At the WC level, Mn2CoGa (F-43m) (+1.6% biaxial strain in the (111) plane) shows a density of states within about 0.2 eV of the Fermi level of 1.230 states/eV per atom, a mean Fermi velocity of 1.924 10⁵ m/s, a spin polarisation near the Fermi level of -38.85 % and a largest spin moment on one atom of 3.013 μB.
According to r²SCAN, ZnCd2MgO4 (P3m1) (remark: without LO-TO splitting) has a highest zone-center phonon frequency of 595 cm⁻¹.
According to r²SCAN, MoWTa2As4 (Amm2) (using the Ta2WMoP4 cell parameters) has an electron-phonon coupling constant λ of 0.193 and an electrons' mean free path at 300 K of 12.03 nm.
At the DFT-LDA level, SnAuCu (F-43m) shows a volume of 18.0 Å³ per atom.
At the MACE-MPA-0 (machine-learned potential) level, CuLaBaSe4 (I4mm) shows a shear modulus (Hill average) of 20.93 GPa, a Young's modulus (Hill average) of 55.93 GPa, an elastic constant C11 of 84.72 GPa, an elastic constant C12 of 45.03 GPa, an elastic constant C13 of 38.20 GPa and an elastic constant C33 of 101.3 GPa.
At the PET-MAD-S 1.6 (machine-learned potential) level, TiMo2Al (Ama2) shows a bulk modulus of 176 GPa.
According to GGA-PBEsol, AuRh2Mg3 (Cmmm) has a density of states within about 0.2 eV of the Fermi level of 0.243 states/eV per atom, a shear modulus (Hill average) of 62.69 GPa, a Young's modulus (Hill average) of 159.9 GPa, a Drude plasma energy (mean over directions) of 4.893 eV, a resistivity times mean free path, ρλ (mean over directions) of 17.07 10⁻¹⁶ Ω m² and a Poisson's ratio (Hill average) of 0.276.
According to LAK, Zr2CuSb3 (P-4m2) has a volume of 23.1 Å³ per atom. Measurements on it find a volume of 22.51 Å³/atom (diffraction).
At the GGA-PBEsol level, ScYO2S (P4mm) shows a formation energy of -3.17 eV per atom.
At the PET-OMat-S (machine-learned potential) level, NiCrBaAs2 (I-4m2) (+3.6% biaxial strain parallel to (100), zero out-of-plane strain) shows an energy relative to the unstrained cell of 22.34 meV/atom and a mean in-plane stress, positive in tension of 4.305 GPa.
At the PET-MAD-S 1.6 (machine-learned potential) level, Cs3HF2 (P-3m1) shows a lowest optical phonon at the zone centre (negative if imaginary) of 40.86 cm⁻¹.
According to PET-OMat-S (machine-learned potential), Ta5V3 (P4/mmm) has a lowest optical phonon at the zone centre (negative if imaginary) of 29.83 cm⁻¹.
According to r²SCAN+D3(BJ), In2GaAl2P5 (I-4m2) has a calculated smallest direct gap of 1.824 eV.
At the r²SCAN+rVV10 level, Sc2NiO (R3m) shows a calculated band gap of 0.00 eV.
At the PET-OMAD-S (machine-learned potential) level, ordered LiTe0.5S1.5 (Cc) shows a lowest optical phonon at the zone centre (negative if imaginary) of 78.64 cm⁻¹.
According to GGA-PBEsol, HfSiC2 (P63mc) (remark: doubtful) has a mean electronic relative permittivity of 12.78, a mean lattice thermal conductivity at 300 K of 32.06 W/(m K), a lattice thermal conductivity across the c axis at 300 K of 38.31 W/(m K), a lattice thermal conductivity along the c axis at 300 K of 19.56 W/(m K), a mean lattice thermal conductivity at 300 K with a single isotope of each element of 32.89 W/(m K) and a long-wavelength refractive index (mean over directions) of 3.574.
At the GGA-PBEsol level, Pb2ScLiO6 (R3) (-0.8% strain applied along the [11-20] axis) (remark: doubtful) shows a static dielectric constant of 18.6.
According to GGA-PBEsol, NaLi3Cl2I2 (C2) has a shear modulus (Hill average) of 4.01 GPa, a Young's modulus (Hill average) of 11.19 GPa, a highest zone-centre vibration of the computed cell of 372.3 cm⁻¹, an energy of mixing from Li2ClI and Na2ClI in the I-42d structure of 1.141 meV/atom, a Poisson's ratio (Hill average) of 0.394 and a longitudinal speed of sound in a polycrystal of 2.879 km/s.
According to HSE, SrMgPdSi2 (I-4m2) has a density of states within about 0.2 eV of the Fermi level of 0.255 states/eV per atom.
According to LMBJ, VSbO5 (C2/c) has a hole mass (harmonic mean over directions) of 5.023 m_e.
According to PBEsol+D3, γ-TeO2 (P212121) (-3.6% uniaxial strain along [100]) has a calculated band gap of 2.90 eV. Experiment gives unstrained TeO2 (α, P41212) an optical gap of 3.75 eV.
At the r²SCAN level, InZn3ScO6 (R3m) (at a pressure of 2 GPa) shows a static dielectric constant of 11.5.
According to HSE06+D3(BJ), niobium disulfide (NbS2) (P6_3/mmc) (using the NbSe2 cell parameters) has a density of states within about 0.4 eV of the Fermi level of 0.520 states/eV per atom.
At the HISS level, Pd3Rb2Se4 (Fmmm) shows a volume of 27.8 Å³ per atom.
At the GGA-PBEsol level, Cs3RbC4N4 (Fmm2) shows a shear modulus (Hill average) of 3.14 GPa, a Young's modulus (Hill average) of 8.72 GPa, an energy of mixing from RbCN and CsCN in the Pmmn structure of 0.468 meV/atom, a Poisson's ratio (Hill average) of 0.390, a longitudinal speed of sound in a polycrystal of 2.487 km/s and a transverse speed of sound in a polycrystal of 1.057 km/s.
At the r²SCAN level, BiYK2Te4 (P2/m) (remark: without LO-TO splitting) shows a highest zone-center phonon frequency of 165 cm⁻¹.
At the GGA-PBEsol level, Ta3B2S (P6_3/mmc) shows a density of states within about 0.4 eV of the Fermi level of 0.332 states/eV per atom, a shear modulus (Hill average) of 139.9 GPa, a Young's modulus (Hill average) of 347.3 GPa, an elastic constant C11 of 383.1 GPa, an elastic constant C12 of 99.12 GPa and an elastic constant C13 of 172.2 GPa.
At the r²SCAN+rVV10 level, AlNiAuTi (F-43m) shows a density of states within about 0.2 eV of the Fermi level of 0.605 states/eV per atom and a mean Fermi velocity of 4.024 10⁵ m/s.
At the SevenNet-l3i5 (machine-learned potential) level, La3YO (Pm-3m) shows a formation energy of -1.11 eV per atom.
At the GGA-PBEsol level, BaAs2P (C2/m) shows a bulk modulus of 43 GPa.
According to MACE-MPA-0+D3(BJ) (machine-learned potential), Ga2GeSe (I-42d) (at a pressure of 4 GPa) has a lowest optical phonon at the zone centre (negative if imaginary) of 32.13 cm⁻¹.
According to HSE12, In5As3S2O (Pmm2) has a hole mass (harmonic mean over directions) of 0.210 m_e.